{"compound": "Ge₃HfTi₂O₉", "space_group": "P4mm, no. 99", "method": "PBE", "calculated energy band gap [eV]": 1.53}
{"compound": "LiInO₂", "space_group": "I4₁/amd, no. 141", "system": "+3% biaxial strain in the (001) plane", "observed": "LiInO2 (I41/amd): optical gap 4.0 eV (from a Tauc plot, at an unstated temperature, by diffuse reflectance, on a powder)", "method": "PBEsol+D3(BJ)", "calculated energy band gap [eV]": 1.90}
{"compound": "Y₃Sc₄GaN₈", "space_group": "Pmmm, no. 47", "method": "HSE06+D3(BJ)-ATM", "calculated energy band gap [eV]": 1.14}
{"compound": "SnGeO₄", "space_group": "Cmmm, no. 65", "system": "+3.6% shear strain between [001] and [010]", "method": "r²SCAN", "calculated energy band gap [eV]": 1.67}
{"compound": "ZrTiO4", "space_group": "I-4m2", "system": "on the lattice of HfZrO4", "observed": "unstrained ZrTiO4 (alloy, Pbcn): band gap 3.65 eV (diffuse reflectance at room temperature)", "method": "HSE06", "calculated energy band gap [eV]": 3.60}
{"compound": "TiO₂", "space_group": "Fm3̄m, no. 225", "system": "on the lattice of ZrO2", "observed": "unstrained TiO2 (anatase, I41/amd): band gap 3.2 eV (bulk)", "method": "GW (G₀W₀@PBE)", "calculated energy band gap [eV]": 1.83}
{"compound": "hexagonal CrSi₂", "observed": "band gap 0.35 eV", "method": "r²SCAN", "calculated energy band gap [eV]": 0.57}
{"compound": "CsRbSr₂Cl₆", "space_group": "Amm2, no. 38", "system": "+0.5% biaxial strain in the (001) plane", "method": "HSE06@PBE", "calculated energy band gap [eV]": 6.61}